LaSc5N6 (space group P-3m1)
functional: r2SCAN
enthalpy of formation: -1.98 eV atom⁻¹

GaPdAl (space group No. 187)
functional: PET-OMat-S (machine-learned potential)
volume: 15.9 Å3/atom

ZrHfSi4C6 (space group No. 8)
functional: RPA@r2SCAN
enthalpy of formation: -0.12 eV atom⁻¹

RbLiTe (space group P-6m2)
functional: PBEsol
harmonic average of the effective mass of holes over crystal directions: 0.784 m_e
G_VRH: 12.08 GPa
E_Hill: 29.83 GPa
elastic stiffness c11: 43.06 GPa
elastic stiffness c12: 14.45 GPa

SrGa4O7 (space group C2/c), +1.6% uniaxial strain along [001]
functional: PBEsol
calculated smallest valence-to-conduction band gap at the same k-point: 2.605 eV

Cs4BeBi2 (space group R-3m)
functional: PBEsol
remark: doubtful
static relative permittivity: 9.0

LaAuSeTe (space group R-3m), on the lattice of LaAgSeTe
functional: r2SCAN
remark: without LO-TO splitting
maximum zone-center phonon frequency (no LO-TO splitting): 167 cm^-1

zincblende boron monophosphide (space group No. 216), +3% shear deformation between [110] and [001]
functional: HSE06
remark: without LO-TO splitting
maximum zone-center phonon frequency (no LO-TO splitting): 859 cm^-1
experiment: unstrained BP (zinc blende, F-43m): highest zone-centre phonon = 794 cm⁻¹ (300 K, Raman scattering)

Au4Nb (space group No. 87), -0.8% uniaxial deformation along [001]
functional: SCAN
D(E) averaged from about 0.2 eV below to about 0.2 eV above E_F: 0.833 states/eV per atom

TlLi2AsI6 (space group No. 148)
functional: LDA
volume: 33.5 Å3/atom

Mo5Ta4 (space group No. 164)
functional: PBEsol
electron-phonon resistivity at 300 K: 4.7 uOhm cm

FrKBr2 (space group R-3m)
functional: PET-MAD-S 1.6 (machine-learned potential)
volume: 43.8 Å3/atom